Calculated properties

We ran PBEsol+SOC on tetragonal ScMnGe (001) in I4/mmm (13.4 Å film) and found that its calculated band gap is 0.00 eV.
We ran r²SCAN on I substituting for Se (5-fold site) in CaY2Se4 in P2/m (1 in 16) and found that its lattice constant a is 7.060 Å, its lattice constant b is 4.146 Å, its lattice constant c is 7.187 Å, its mean distance from the doped site to its 5 nearest neighbours is 3.189 Å and its change in volume per atom is 1.042 %.
When a neutral Sn-on-Sb antisite defect (Sn_Sb) in a sheet of SnBiSbTe4 (28-atom cell) is calculated with r²SCAN, the net spin moment of the cell is 1 μB and the largest spin moment on one atom is 0.114 μB.
When L12 Fe3Ge is calculated with r²SCAN, the density of states within about 0.4 eV of the Fermi level is 0.540 states/eV per atom, the spin polarisation near the Fermi level is -4.48 % and the largest spin moment on one atom is 2.540 μB. Experiment gives Fe3Ge (Pm-3m) an ordered moment of 2.2 μB (for Fe, by magnetisation measurements).
We ran LDA on the (100) surface of MgY2Se3 in I4/mmm (7.9 Å film) and found that its density of states within about 0.2 eV of the Fermi level is 0.535 states/eV per atom.
We ran GGA-PBEsol on orthorhombic ordered Cd0.6Zn0.4Se0.4Te0.6 in Imm2 and found that its hole mass (harmonic mean over directions) is 0.150 m_e, its shear modulus (Hill average) is 17.45 GPa, its Young's modulus (Hill average) is 46.77 GPa, its Poisson's ratio (Hill average) is 0.340 and its longitudinal speed of sound in a polycrystal is 3.537 km/s.
When monoclinic Ta2PtPd4 (100) in C2/m (13.3 Å film) is calculated with HSE06, the work function is 4.52 eV.
When SrIr2SnSb in P4/nmm is calculated with r²SCAN, the volume is 21.9 Å³ per atom.
When orthorhombic Mg2MnGaN4 (010) in Pmn21 (11.4 Å film) is calculated with SCAN, the calculated band gap is 0.51 eV.
We ran HSE06 on a (11-20) film of TiRhGe (about 9 Å thick (on the ordered crystal's own axes)) and found that its work function is 4.38 eV.
When monoclinic Ba2SiO4 (010) in P21/m (14.2 Å film) is calculated with r²SCAN, the electron affinity is 1.29 eV.
When hexagonal Nb2RuCo3 in P63/mmc is calculated with r²SCAN+rVV10, the density of states within about 0.4 eV of the Fermi level is 1.143 states/eV per atom, the spin polarisation near the Fermi level is -14.30 % and the largest spin moment on one atom is 1.593 μB.
When tetragonal Ba4CuZn in P4/mmm is calculated with GGA-PBEsol, the density of states within about 0.2 eV of the Fermi level is 1.098 states/eV per atom, the shear modulus (Hill average) is 10.60 GPa, the Young's modulus (Hill average) is 26.20 GPa, the elastic constant C11 is 38.46 GPa, the elastic constant C12 is 8.36 GPa and the elastic constant C13 is 7.71 GPa.
When Mo substituting for W (site 4 of 4) in NbW4AlN6 in P3m1 (25% Mo) is calculated with MS2, the density of states within about 0.4 eV of the Fermi level is 0.591 states/eV per atom.
We ran PET-OMAD-S (machine-learned potential) on orthorhombic Ca3Mg2In3 (100) in Immm (11.7 Å film) and found that its surface energy is 0.85 J/m².
We ran GGA-PBEsol on a neutral Sn-on-Zn antisite (next to 2 Sn and 2 Zn) in Sr2Zn5Sn3 in P4mm (30-atom cell, from the pure elements) and found that its defect formation energy is 0.07 eV.
We ran PET-MAD-S 1.6 (machine-learned potential) on a Se dopant on a S site (Se_S) in triclinic Sc3Te2S2 in P-1 (1 in 10) and found that its substitution energy is 0.46 eV.
We ran MS2 on cubic Nb4CoIr3Pb4 in P-43m and found that its hole mass (harmonic mean over directions) is 0.699 m_e and its energy of mixing from NbIrPb and NbCoPb in the F-43m structure is 7.680 meV/atom.
We ran r²SCAN on a Ti dopant on a vanadium site (Ti_V) in cubic V2MoCo in Fm-3m (1 in 16) and found that its density of states within about 0.4 eV of the Fermi level is 0.756 states/eV per atom, its spin polarisation near the Fermi level is 41.16 % and its largest spin moment on one atom is 1.390 μB.
We ran SevenNet-l3i5 (machine-learned potential) on a Zn dopant on a Ge site (Zn_Ge) in A15 Mo3Ge (1 in 8) and found that its substitution energy is 0.59 eV.
When cubic InP in F-43m is calculated with r²SCAN, the lattice constant a is 5.905 Å, the density is 4.704 g/cm³, the mean distance to the nearest neighbour is 2.557 Å and the mean distance from P to its 4 nearest neighbours is 2.557 Å. Measurements on InP (F-43m) find a = 5.869 Å (cubic) and a density of 4.79 g/cm³ (300 K).
When orthorhombic PtPd5GeSi2 in Amm2 is calculated with SevenNet-l3i5 (machine-learned potential), the energy of formation is -0.63 eV per atom.
When a Bi dopant on a Pt site (Bi_Pt) (site 1 of 2) in trigonal VPt3S8 in P-3m1 (1 in 9) is calculated with r²SCAN+rVV10 (remark: doubtful), the net spin moment of the cell is 3.999 μB.
When F substituting for O (site 3 of 9) in La3YSc2O9 in Cm (1 in 27) is calculated with GGA-PBEsol, the net spin moment of the cell is 1 μB and the largest spin moment on one atom is 0.043 μB.
When Ag substituting for Y in rock-salt YN in Fm-3m (1 in 16) is calculated with GGA-PBEsol, the calculated gap between filled and empty levels is 0.000 eV.
When orthorhombic KAu3Sn3 (100) in Pmmn (7.0 Å film) is calculated with GGA-PBEsol (remark: doubtful: the k-mesh, or the interpolation on it, may be too coarse), the density of states within about 0.2 eV of the Fermi level is 0.370 states/eV per atom.
When a Cd dopant on a Zn site (Cd_Zn) in antiperovskite Co3ZnC (25% Cd) is calculated with PBEsol+DMFT, the largest lasting moment of a d shell in the paramagnet is 0.393 μB and the largest instantaneous moment of a d shell is 1.444 μB.
When tetragonal La2Si2O7 in P43212 is calculated with GGA-PBEsol, the elastic constant C44 is 14.23 GPa, the highest zone-centre vibration of the computed cell is 970.4 cm⁻¹, the Poisson's ratio (Hill average) is 0.375, the longitudinal speed of sound in a polycrystal is 5.848 km/s, the transverse speed of sound in a polycrystal is 2.616 km/s and the elastic Debye temperature is 366.9 K.
We ran LDA on a Se dopant on a S site (Se_S) in tetragonal AgCu2TiS4 in I-42m (1 in 16) (remark: doubtful: it includes the strain energy of another functional's geometry) and found that its substitution energy is 0.54 eV.
When a neutral O-site vacancy (V_O) (site 2 of 3) in orthorhombic CaMg3O4 in Pmmm (32-atom cell) is calculated with DSH, the calculated widest gap near the Fermi level is 4.734 eV and the calculated gap between filled and empty levels is 4.734 eV.
When the (110) surface of Pd4AgO8 in C2/m (15.6 Å film) is calculated with r²SCAN, the density of states within about 0.2 eV of the Fermi level is 0.417 states/eV per atom.
We ran LDA on a neutral Au-site vacancy (V_Au) in tetragonal Ca2Ir3AuGe4 in P-4m2 (40-atom cell) and found that its density of states within about 0.4 eV of the Fermi level is 0.520 states/eV per atom.